Q: What does r2SCAN+U give for the (11-20) surface of La7Mo7O30 (R-3)?
A: The surface energy σ is 0.47 J m-2.

Q: What does DFT-r2SCAN give for magnesium niobium boride (MgNbB₄) (Pmmm)?
A: The total magnetic moment per atom is 0.00 Bohr magnetons per atom.

Task: estimate the Boltzmann equation in r2SCAN result for zirconium tin oxide (ZrSn₂O₆) (P4₂/mnm) (temperature: 300).
Answer: average κ_L at 300 K (BTE, r2SCAN) 25.07 W m-1 K-1, minimum over directions of the lattice thermal conductivity κ_l at 300 K from r2SCAN Boltzmann transport 22.76 W m-1 K-1, highest-to-lowest directional ratio of lattice thermal conductivity κ_l at 300 K obtained by solving the BTE with r2SCAN force constants 1.30, r2SCAN Boltzmann-equation mean phonon linewidth relative to frequency at 300 K 1.10 % and relative coherence contribution to the lattice thermal conductivity at 300 K (BTE, r2SCAN) 2.00 %

Q: What does DFT-r2SCAN give for BaMg(TeO₃)₂ (Pa3̄)?
A: The computed band gap is 3.37 eV.

Task: estimate the DFT-PBEsol result for neodymium titanium oxide (Nd₂TiO₅) (P2₁/c).
Answer: B_0 75 GPa

Task: estimate the a learned potential, on a structure that the potential relaxed and DFT didn't result for Ba₂GaN₂F (Ibam).
Answer: V_MLIP (MLIP-relaxed geometry, not DFT-relaxed) 19.43 Å³ per atom, formation energy from a machine-learning potential on its own relaxed structure without DFT relaxation -1.442 eV/atom and energy relative to competing phases from a machine-learning potential, on a geometry optimized with the potential but not with DFT 130 meV per atom

Q: What does phonons at Γ and the response to a field (r2SCAN) give for Zn₃As₂Se₆ (I4̄3m) (temperature: 900, bands: hse06, carriers: electrons, doping: 19)?
A: The static dielectric constant ε_s (AMSET input) is 8.5 and the effective polar-mode energy E_po is 26 meV.

Q: What does r2SCAN+rVV10 give for Ti(NH₃)₂(CH₄)F₄·H₂O (P1)?
A: The crystal density is 1.69 g/cm³, the decomposition energy ΔE_d (compound minus competing phases) is 54 meV per atom and the E_coh is 3.96 eV/atom.

Q: What does Boltzmann equation in r2SCAN give for ScRh(BO3)2 (R-3) (temperature: 300, grain: 1000)?
A: The average κ_L at 300 K (BTE, r2SCAN) is 26.06 W m-1 K-1, the minimum over directions of the lattice thermal conductivity κ_l at 300 K from r2SCAN Boltzmann transport is 20.03 W m-1 K-1, the highest-to-lowest directional ratio of lattice thermal conductivity κ_l at 300 K obtained by solving the BTE with r2SCAN force constants is 1.45, the r2SCAN Boltzmann-equation mean phonon linewidth relative to frequency at 300 K is 0.81 %, the relative coherence contribution to the lattice thermal conductivity at 300 K (BTE, r2SCAN) is 1.05 % and the orientationally averaged lattice thermal conductivity κ_lat for 1000 nm grains at 300 K from the Boltzmann transport equation with r2SCAN is 22.95 W m-1 K-1.

Task: estimate the DFT-r2SCAN result for intermetallic Nb₂Zn₅Al (P4/mmm) (spin-orbit: if heavy).
Answer: r2SCAN electron-phonon resistivity at 300 K in the lowest-resistivity direction, including any SOC correction 9.42 micro-ohm cm, resistivity along the most resistive direction divided by that along the least resistive (r²SCAN, any spin-orbit correction included) 1.10, phonon-limited electrical resistivity at 77 K from the Ziman formula 1.16 micro-ohm cm, relative increase in electron-phonon resistivity with temperature at 300 K in r²SCAN (spin-orbit correction included, if any) 0.379 % per K, Drude momentum relaxation time of electrons at 300 K in r2SCAN, with any spin-orbit coupling correction included 23.5 fs and unscreened plasma frequency (r2SCAN, spin-orbit corrected where applicable) 4.63 eV

Task: estimate the r2SCANh result for potassium titanium cadmium silicide (K₂TiCdSi₂) (P4̄m2).
Answer: atomic volume 26.4 Å³ per atom

Q: What does DFT-HSE06 give for iron aluminum oxide (FeAl₃O₆) (R3) (temperature: 300)?
A: The 4ph share of the total scattering rate of heat-carrying phonons at 300 K (HSE06 phonon BTE) is 2.8 % and the phonon mean-free-path at a normalised accumulated thermal conductivity of 0.5 at 300 K (Peierls–Boltzmann equation, HSE06) is 66.4 nm.

Task: estimate the DFT-r2SCAN result for the (123̄2) Nb₉Ge₂Sb surface (P3̄c1).
Answer: surface energy σ 2.02 J m-2

Task: estimate the HSE06 with spin-orbit coupling where it matters, averaged at 300 K, over all directions result for BeP2 (P21/c) (carriers: holes).
Answer: HSE06 mean hole effective mass m_h* 0.47 m0

Task: estimate the DFT-HSE06 result for α-NaVO₃ (C2/c).
Answer: computed minimum direct band gap 4.88 eV
In experiments on NaVO3 (C2/c), the band gap is 3.1 eV (powder, 295 K, diffuse reflectance).

Task: estimate the r2SCAN+rVV10 result for strontium zirconium nitride (SrZr₂N₃) (P3̄m1).
Answer: atomic volume 13.5 Å³ per atom

Q: What does DFT-r2SCAN give for B₄As₃P (P4̄3m)?
A: The enthalpy of formation is -0.19 eV/atom.

Task: estimate the DFT-r2SCAN result for actinium aluminum nitride (AcAlN₂) (P2₁2₁2₁).
Answer: crystal density 7.47 g/cm³, decomposition energy ΔE_d (compound minus competing phases) 93 meV per atom and E_coh 5.59 eV/atom

Q: What does DFT-r2SCAN give for BeGeN₂ (Pmc2₁) (temperature: 300)?
A: The κ_ph ∥ c (300 K, BTE, r2SCAN) is 68.38 W m-1 K-1.

Q: What does AMSET without the carriers' screening of phonons (r2SCAN's bands fitted to HSE06's, with spin-orbit coupling) give for RbBaYWO₆ (P4₂/mmc)?
A: The AMSET electron drift mobility at T = 900 K is 3 cm² V⁻¹ s⁻¹, the peak n-type thermoelectric power factor S²σ at 900 K from AMSET is 8.4 μW/(cm K²), the S (AMSET, n_e = 10¹⁹ cm⁻³, T = 900 K) is -515 uV/K, the zT_max (n-type, 900 K, assumed κ_lat) is 0.54, the second-best-axis μ_n at 900 K computed with AMSET is 3 cm² V⁻¹ s⁻¹ and the polar optical phonon scattering rate of electrons in the pure crystal at 900 K is 721.4 per ps.

Q: What does DFT-r2SCAN give for iron cobalt silicide (Fe₃CoSi₄) (R3)?
A: The enthalpy of formation is -0.34 eV/atom.

Q: What does rev-vdW-DF2 give for Al₂CS (R3̄m)?
A: The crystal density is 2.63 g/cm³ and the decomposition energy ΔE_d (compound minus competing phases) is -25 meV per atom.

Task: estimate the r2SCAN+U result for Ba6Lu2Ti4O17 (P63/mmc).
Answer: total magnetic moment per atom 0.00 Bohr magnetons per atom

Task: estimate the TASK result for Ba₃Si₄P₆ (P2₁/m).
Answer: computed TASK band gap indirectness (E_dir − E_g) 0.00 eV